Formula, Space group, System, Theory, Remark, Result, experimental value
rutile-type RuO2, -, -, GFN1-xTB (tight binding), -, volume per atom 10.6 Å3/atom, volume 10.45 Å³/atom (diffraction)
SnNbS4, -, "two-dimensional structure, in-plane uniaxial ε = -0.75%, ⊥ shortest lattice translation", PBE, -, electronic DOS in a window of about ±0.2 eV centered on the Fermi energy 0.459 states/eV per atom, -
monoclinic Zn2CdMgTe4, Cm, "biaxial ε∥ = -1.5%, (001) plane", PET-OMAD-S (machine-learned potential), -, volume per atom 30.3 Å3/atom, -
Li2TaNbO6, R3, -, PBE, -, volume per atom 10.8 Å3/atom, -
SnSi5Ge6, Pm, +1.6% uniaxial strain along [100], PET-OMAD-S (machine-learned potential), -, volume per atom 22.5 Å3/atom, -
Mg3Cd3Zn2S8, C2/m, at 1.5 GPa, PBE, -, cell length a 24.49 Å; lattice parameter b 3.722 Å; lattice constant c 6.460 Å; density 4.516 g/cm³; average nearest-neighbour interatomic distance 2.599 Å; shortest Zn–X distance (X in the first shell) 2.539 Å, -
In5PSb4, R3m, -, PBEsol, doubtful, electronic DOS in a window of about ±0.2 eV centered on the Fermi energy 0.050 states/eV per atom, -
rhombohedral GaInO3, R-3, -0.8% axial strain in the [1-100] direction, PBE, doubtful, average Poisson strain 0.267 %, -
MnNi9Si2, P4/mmm, -, PBE, -, volume per atom 10.9 Å3/atom, -
monoclinic ZnCd2MgTe4, Cm, -, PBE0, -, calculated energy band gap 2.58 eV, -
tetragonal Ga2S2Te, I41md, "biaxial ε∥ = -3.6%, (001) plane", r2SCAN+rVV10, doubtful, CBM effective mass 0.36 m_0, -
cubic Hf2SrBaO6, Fm-3m, "biaxial ε∥ = -3.6%, (001) plane", HSE06@PBE, -, calculated energy band gap 5.38 eV, -
orthorhombic Sn2AuNi5, Amm2, -, PET-OMat-S (machine-learned potential), without LO-TO splitting, ω_max(Γ) 235 cm⁻¹, -
tetragonal NbAs, I41md, "biaxial ε∥ = +2%, (001) plane", PBEsol, -, min. optical phonon freq. at Γ (imag. as negative) 141.9 cm⁻¹, -
rhombohedral Al2Mo3Nb3, R32, "biaxial ε∥ = -1%, (0001) plane", PBEsol, -, volume per atom 15.7 Å3/atom, -
Sb2Te3, -, two-dimensional structure, r2SCAN, -, calculated Eg^dir 0.983 eV, -